{"formula": "tetragonal zinc fluoride", "case": "(001) slab, t_film = 4.7 Å", "xc": "HSE06@PBE", "electron affinity [eV]": 3.46}
{"formula": "Si2GeN4", "sg": "P21/m, #11", "case": "(010) slab, t_film = 5.9 Å", "xc": "revPBE", "electron affinity [eV]": 4.13}
{"formula": "gallium bismuthide (GaBi)", "case": "(110)-oriented film, ca. 9 Å thick, outermost bismuth exchanged for arsenic", "xc": "PBEsol", "electron affinity [eV]": 4.50}
{"formula": "In3PAsSb", "sg": "Imm2, #44", "case": "(100) slab, t_film = 4.4 Å", "xc": "PBEsol", "electron affinity [eV]": 3.73}
{"formula": "SnSSe", "sg": "P63mc", "case": "sheet, 1 layer", "xc": "LDA", "remark": "doubtful", "electron affinity [eV]": 5.58}
{"formula": "wurtzite InN", "sg": "P63mc", "case": "(11-20) surface, 9.0 Å film", "experiment": "InN (P63mc): electron affinity 5.8 eV (approximate)", "xc": "B3LYP", "electron affinity [eV]": 4.62}
{"formula": "rock-salt lead selenide", "case": "(001) slab, t_film = 15.4 Å", "experiment": "PbSe (Fm-3m): electron affinity 4.2 eV", "xc": "WC", "electron affinity [eV]": 3.88}
{"formula": "Ge2N2O", "sg": "Cmc21, #36", "case": "(010) slab, t_film = 5.8 Å", "xc": "PBE+D3", "electron affinity [eV]": 4.74}
{"formula": "chalcopyrite silver gallium selenide", "case": "(110) slab, t_film = 8.4 Å", "xc": "r2SCAN", "electron affinity [eV]": 4.14}
{"formula": "Al2SeS", "case": "Cd substituting for Al (next to 1 Al and 3 S) in a sheet, 4.17% Cd", "xc": "RPBE", "remark": "doubtful", "electron affinity [eV]": 5.39}
{"formula": "BaSrF2Cl2", "sg": "Imma, #74", "case": "(110) slab, t_film = 4.3 Å", "xc": "HSE06@PBE", "electron affinity [eV]": 1.70}
{"formula": "platinum disulfide (PtS2)", "sg": "P-3m1, #164", "case": "2D sheet, 4 layers thick", "xc": "PBEsol", "electron affinity [eV]": 4.75}
{"formula": "zirconia (ZrO2)", "case": "(100)-oriented film, ca. 7 Å thick, outermost oxygen exchanged for sulfur", "xc": "r2SCAN", "electron affinity [eV]": 5.23}
{"formula": "Ga5AsSb4", "sg": "I-4", "case": "(100) surface, 14.3 Å film", "xc": "PBEsol", "electron affinity [eV]": 4.22}
{"formula": "tungsten molybdenum sulfide WMo2S6", "sg": "Cm, #8", "case": "2D sheet, thickness 1 layer", "xc": "PW91", "electron affinity [eV]": 4.09}
{"formula": "SnCdSSe", "sg": "R3m", "case": "sheet, 1 layer", "xc": "rev-vdW-DF2", "remark": "doubtful", "electron affinity [eV]": 4.64}
{"formula": "Al2AsN", "sg": "Cm", "case": "(010) surface, 5.4 Å film", "xc": "r2SCAN", "electron affinity [eV]": 3.43}
{"formula": "WS2", "sg": "P63/mmc", "case": "sheet, 1 layer", "experiment": "WS2 (R3m): electron affinity 3.62 eV (film, 1 layer, inverse photoemission with UPS)", "xc": "LDA", "electron affinity [eV]": 3.66}
{"formula": "β-tellurium dioxide", "sg": "Pbca, #61", "case": "2D sheet, 2 layers thick", "xc": "PBE+D3(BJ)", "electron affinity [eV]": 3.55}
{"formula": "zinc-blende silicon carbide", "case": "(110) slab, 6.2 Å layer with hydrogen surface passivation", "xc": "HSE06@PBE", "electron affinity [eV]": 2.33}
{"formula": "calcium metavanadate (CaV2O6)", "sg": "C2/m, #12", "case": "(010) slab, t_film = 3.7 Å", "xc": "PBE", "electron affinity [eV]": 4.69}
{"formula": "InGaPAs", "case": "(11-20)-oriented film, about 8 Å thick, orientation given in the ordered crystal's axes, with antimony in place of the outermost arsenic", "xc": "HSE06@PBE", "electron affinity [eV]": 3.47}
{"formula": "wurtzite CdTe", "sg": "P63mc", "case": "(11-20) surface, 7.0 Å film", "experiment": "CdTe (cubic, F-43m): electron affinity 4.28 eV", "xc": "PBEsol", "electron affinity [eV]": 3.81}
{"formula": "ordered ZrSe1.5S0.5", "sg": "Cm, #8", "case": "2D sheet, thickness 1 layer", "xc": "PBE+D3(BJ)", "electron affinity [eV]": 5.23}